Computed values

Ca3SbPO8 [R3m] by PBEsol => electron band mass 0.46 mₑ
Zr2S3Se [P3m1], lattice fixed to that of Mo2S3Se by PBE => average DOS within approximately ±0.2 eV of the Fermi level 0.546 states/eV per atom
cubic perovskite SrTiO3 by mBJ => electron band mass 0.76 mₑ; vs experimental value: electron mass = 1.5 mₑ (a cyclotron mass, at a low temperature, by quantum oscillations, on electron-doped single crystals)
SnGe2Si3N8 [Pm], (001) biaxial strain, ε_∥ = +3.6%, ε_⊥ = 0 by PBE (remark: doubtful) => m_h* (harmonic average over directions) 1.224 mₑ
B2NSb [P-6m2] by LDA => volume per atom 14.5 Å³/atom
Sc4BN5 [C2/m] by PBEsol => crystal density 4.233 g/cm3, ⟨d_NN⟩ 2.065 Å, a-axis lattice constant 10.16 Å, lattice parameter b 2.987 Å, lattice constant c 7.481 Å, interaxial angle β in the conventional cell 115.8 °
HfZrCN [P2/m], uniaxial [001] strain of -1.5% by optB86b-vdW => average DOS within approximately ±0.2 eV of the Fermi level 0.253 states/eV per atom, strain-induced change in total energy 4.037 meV/atom, longitudinal stress in uniaxial tension (+) or compression (−) -6.653 GPa
InGaAs2 [Fdd2] by LDA => energy relative to the Pmn21 ordering -6.318 meV/atom
sinoite (Si2N2O), (001) in-plane biaxial strain of -3% by MACE-MPA-0 (machine-learned potential) => volume per atom 11.5 Å³/atom; vs experimental value: unstrained Si2N2O (Cmc21): volume = 11.70 Å³/atom (diffraction)
Ga6PAs3Sb2 [P3m1] by r²SCAN => heat of formation -0.02 eV per atom
Co3PtSi4 [R3] by GFN1-xTB (tight binding) (remark: without LO-TO splitting) => top zone-centre optical mode 391 cm^-1
La2ScAlO6 [R-3] by SevenNet-l3i5+D3(BJ) (machine-learned potential) => wavenumber of the lowest-lying optical phonon at the Brillouin zone centre (negative if imaginary) 46.32 cm^-1
NbSbBr [P3m1] by LDA (remark: doubtful: it includes the strain energy of another functional's geometry) => heat of formation -0.48 eV per atom
LiCrO2 [C2/m] by rigid-ion Morse (force field) (remark: doubtful: it relaxed to a cell whose proportions differ from the given one's by over 8%) => volume per atom 8.8 Å³/atom; vs experimental value: LiCrO2 (R-3m): volume = 8.76 Å³/atom (diffraction)
Cd3S2Te [P3m1], (0001) in-plane biaxial strain of -2% by HSE06 => computed E_g 0.44 eV
Na3Cl2Br [P-6m2], (0001) in-plane biaxial strain of -1.5% by PBEsol => wavenumber of the lowest-lying optical phonon at the Brillouin zone centre (negative if imaginary) 66.56 cm^-1, mean high-frequency relative permittivity 2.718
NbCo2Pt [P4/mmm] by r²SCAN => volume per atom 13.2 Å³/atom
hexagonal close-packed Ta by LDA => volume per atom 17.8 Å³/atom; vs experimental value: Ta (P-421m): volume = 18.41 Å³/atom (diffraction)
HfMoSe2Te2 [P2/m] by rVV10 => crystal density 7.360 g/cm3, ⟨d_NN⟩ 2.706 Å, a-axis lattice constant 6.381 Å, lattice parameter b 3.677 Å, lattice constant c 6.622 Å, interaxial angle β in the conventional cell 93.10 °
Fe3Si [Fm-3m] by PBEsol (remark: doubtful: it includes the strain energy of another functional's geometry) => heat of formation -0.37 eV per atom; vs experimental value: formation enthalpy = -94.1 kJ/mol, or -0.244 eV/atom (298 K)
AuGaZr2O6 [Pmm2] by PBEsol (remark: doubtful) => m_h* (harmonic average over directions) 2.319 mₑ
Lu4PdCd [F-43m] by BLYP (remark: doubtful: it includes the strain energy of another functional's geometry) => heat of formation -0.44 eV per atom
MnTlNiO4 [Imma] by PBE+U => highest spin magnetic moment among all atomic sites 3.890 Bohr magnetons
FeTi2S2Se2 [C2/m], P = 5 GPa by PBE => volume per atom 15.8 Å³/atom
LaCrO3 [Pnma], AFM, alternating (010) planes by HSE06 => computed lowest direct bandgap 3.785 eV, highest spin magnetic moment among all atomic sites 2.429 Bohr magnetons; vs experimental value: LaCrO3 (orthorhombic, Pnma): optical gap = 3.4 eV (optical measurement); LaCrO3 (perovskite, Pnma): ordered moment = 2.8 μB (for Cr)
CuMnO2 [P-1], uniaxial [001] strain of +1.5% by PBE => distance from copper to the furthest atom in its first coordination sphere 1.857 Å, average lateral strain -0.669 %
HgZnSeTe [P3m1] by Stillinger-Weber (force field) => B_0 53 GPa
ScAlN2 [P4/mmm] by r²SCAN => heat of formation -1.65 eV per atom
CaCl2, two-dimensional crystal, uniaxially strained in-plane by +3%, normal to a shortest lattice vector, remaining dimensions unchanged by HSE06@PBE => computed lowest direct bandgap 7.629 eV
Ca2N [R-3m] by r²SCAN => volume per atom 24.1 Å³/atom; vs experimental value: volume = 24.02 Å³/atom (298 K, diffraction)
TiSi3O8 [C2/m], (010) in-plane biaxial strain of +2.25% by LDA (remark: doubtful) => electron band mass 2.10 mₑ
Zn6S5Se [P-4m2] by PET-OMAD-S+D3(BJ) (machine-learned potential) => Voigt–Reuss–Hill shear modulus 32.16 GPa, Hill Young's modulus E_H 84.94 GPa, stiffness matrix element C11 132.2 GPa, stiffness matrix element C12 39.15 GPa, stiffness matrix element C13 65.88 GPa, stiffness matrix element C33 103.8 GPa